SmPdHg (P-62m): calculated and measured properties

### Volume
| source | value | notes |
|---|---|---|
| lab | 21.73 Å³/atom | diffraction |
| GGA-PBE | 22.69 Å³/atom | calculated |
| r2SCAN+rVV10 | 21.74 Å³/atom | calculated |
| r²SCAN | 22.13 Å³/atom | calculated |